First-principles data

[DFT (PBEsol)] SrHg3Ga [I4mm]: volume per atom = 24.7 A^3/atom
[DFT (PBEsol)] VCo2Pb [I4/mmm], on the lattice of VCo2Ge: magnetic moment per atom = 0.56 μB per atom
[PET-MAD-S 1.6 (machine-learned potential)] Ti2Nb2Cu3 [P3m1] (remark: without LO-TO splitting): highest phonon wavenumber at q = 0 (without LO–TO splitting) = 335 1/cm
[PET-OMat-S (machine-learned potential)] NbNi6Si [P4/mmm]: elastic modulus C44 = 114.9 GPa, Poisson's ratio (Hill) = 0.324, polycrystalline longitudinal sound velocity = 6.224 km s⁻¹, isotropic aggregate VS = 3.178 km s⁻¹, Debye temperature from elastic wave velocities = 468.6 K
[HISS] Ir7Ni2 [P-31m]: calculated band gap = 0.00 eV
[r2SCAN meta-GGA] KHSeO3 [P-1] (remark: doubtful): directionally averaged hole effective mass (harmonic mean) = 3.037 m₀
[DFT-LDA] CrMoN2 [P4/mmm], under 9 GPa: magnetic moment per atom = 0.45 μB per atom
[MACE-MPA-0 (machine-learned potential)] HfPdMnGa [F-43m]: volume per atom = 15.7 A^3/atom
[HSEsol] C10H10Fe [P21/c], under 2 GPa: calculated direct band gap = 4.878 eV
[DFT (PBEsol)] FeIrPt6 [I4/mmm], (001)-plane biaxial strain: -1%: magnetic moment per atom = 0.55 μB per atom
[HSE06 hybrid DFT] Li4HF3 [Pm-3m], under uniaxial strain of +1.5% in the [111] direction, other dimensions fixed: calculated direct band gap = 8.531 eV, strain energy = 0.549 meV/atom, uniaxial stress (+ tensile, − compressive) = 2.137 GPa
[HSE06 hybrid DFT] K2BaMnV2O8 [P-3m1], (11-20)-plane biaxial strain: -2%: highest spin moment of any atom = 4.529 Bohr magnetons
[r²SCAN+rVV10] Pt10SeS7 [P1] (remark: doubtful: it includes the strain energy of another functional's geometry): formation enthalpy = -0.44 eV/atom
[DFT-LDA] In3GaAl2Sb5P [Cm] (remark: doubtful: it includes the strain energy of another functional's geometry): formation enthalpy = -0.13 eV/atom
[rVV10] C2H12Al2N2 [P21/c]: average electron effective mass = 0.98 m₀
[LDA (VWN)] MnAl [Pm-3m]: magnetic moment per atom = 0.90 μB per atom
[GFN1-xTB (tight binding)] BN [F-43m], +1% biaxial strain in the (111) plane: strain energy = 3.765 meV/atom, mean biaxial stress (tension positive) = 10.00 GPa
[DFT-LDA] RbTiBr3 [P63/mmc], -2.4% biaxial strain in the (11-20) plane: magnetic moment per atom = 0.23 μB per atom
[HSE06 hybrid DFT] Pb3Zn4S7 [Cm]: calculated direct band gap = 1.983 eV
[r2SCAN meta-GGA] KInP2S7 [C2], under 1 GPa: volume per atom = 24.4 A^3/atom [expt.: KInP2S7 (C2) at ambient pressure: volume = 24.74 Å³/atom (diffraction)]
[vdW-DF-cx+SOC] FeRh3Al2 [P4/mmm]: magnetic moment per atom = 0.68 μB per atom
[OFR2] WPtCu [I4mm]: formation enthalpy = 0.07 eV/atom
[GLLB-SC] chalcopyrite CuGaTe2 [I-42d], uniaxially strained by +3% along [100]: calculated band gap = 0.86 eV [expt.: unstrained CuGaTe2 (I-42d): band gap = 1.24 eV (at about 300 K)]
[rVV10] C7H7NO2Se4 [P21/c], in the unit cell of C7H7NO2S4: directionally averaged hole effective mass (harmonic mean) = 2.340 m₀
[PBEsol+DMFT] MgCo2BiO6 [R3], at 4 GPa: calculated band gap = 0.00 eV
[vdW-DF-cx] FeCo2Ni [P4/mmm]: D(E) averaged from about 0.2 eV below to about 0.2 eV above EF = 0.968 states/eV per atom, mean Fermi velocity ⟨vF⟩ = 3.146 10⁵ m/s, spin polarization near EF = -49.80 %, highest spin moment of any atom = 2.552 Bohr magnetons
[HSE06 hybrid DFT] NaBaAs [P-62m]: formation enthalpy = -1.01 eV/atom
[GW (G0W0 from r²SCAN)] Hg3ZnSTe3 [R3m]: calculated band gap = 0.33 eV
[WC] Ti2FeIr [P4/mmm]: magnetic moment per atom = 0.15 μB per atom
[rVV10] C10H14N4O3 [P-1], under 2 GPa: cell length a = 4.529 angstrom, b = 8.137 angstrom, c lattice constant = 14.44 angstrom, crystallographic density Dx = 1.532 g/cm^3, mean nearest-neighbour (NN) spacing = 1.103 angstrom, minimum first-shell coordination distance d_min of H = 0.975 angstrom
[r2SCAN meta-GGA] MgZn7O8 [Cm], +1.6% biaxial strain parallel to (100), zero out-of-plane strain: directionally averaged hole effective mass (harmonic mean) = 0.693 m₀, strain energy = 5.949 meV/atom, mean biaxial stress (tension positive) = 4.926 GPa
[r2SCAN meta-GGA] HfPd9Sn2 [P4/mmm]: cell length a = 3.995 angstrom, c lattice constant = 11.99 angstrom, crystallographic density Dx = 11.92 g/cm^3, mean nearest-neighbour (NN) spacing = 2.811 angstrom